Crystal	Space group	System	lab value	Method	Mean atomic volume [Å³ per atom]
Cd2Zn2S3Se	P3m1	-	-	Stillinger-Weber (force field)	22.7
WMoO4	P-6m2	-	-	PBE+D3(BJ)	11.5
ScBa2NbO6	P4/mmm	+1.6% biaxial strain parallel to (001)	-	MACE-MPA-0 (machine-learned potential)	14.9
orthorhombic W2C	-	[001] axis strained uniaxially by -1.6%	-	PBEsol	12.2
Sn2GeSi	Pmm2	-	-	PBEsol	27.6
Pb2ZrTaO6	P4/mmm	-	-	r2SCAN	13.9
CrTiCN	Cm	+3% biaxial strain parallel to (001)	-	PBEsol	9.4
Te	Pm-3m	-	Te (P3121): volume = 33.94 Å³/atom (diffraction)	PBEsol	31.1
Hf5Al2C3	R-3m	-3.6% biaxial strain parallel to (0001)	-	PBE	15.1
TiTaC2	R-3m	-	-	r2SCAN	10.6
Hf2ZrO6	P-3m1	-	-	PBEsol	10.7
MoAg	Cmmm	-1% biaxial strain in the (100) plane	-	r2SCAN	16.1
MgLa2ZrO6	P2_1/c	[100] axis strained uniaxially by +1.5%	-	MACE-MPA-0 (machine-learned potential)	13.7
Li4CaSe2I2	P4/mmm	-	-	PBE+D3	26.0
Ti2Si	R-3m	-	-	LDA	16.4
GaAlN2	P3m1	-	-	PET-OMAD-S+D3(BJ) (machine-learned potential)	10.7
Co3Al5	Pm	+2% biaxial strain parallel to (001)	-	PET-OMat-S (machine-learned potential)	13.3
orthorhombic GeS	Pnma	-	volume = 20.54 Å³/atom (diffraction)	rVV10	22.1
WMoSe2Te2	P3m1	-	-	r2SCAN+D3(BJ)	22.9
TaV6N7	R-3	-	-	PET-OMat-S (machine-learned potential)	9.2
Ga3N2P	P3m1	-	-	PET-OMat-S (machine-learned potential)	14.5
TiRuPd2Si8	Cmmm	at 12 GPa	-	PBEsol	14.2
Co2Si-type Ni2Ge	-	+0.5% biaxial strain parallel to (100)	-	PBE	12.0
ZrTiN2	R-3m	[11-20] axis strained uniaxially by -3.6%	-	PET-OMAD-S (machine-learned potential)	10.4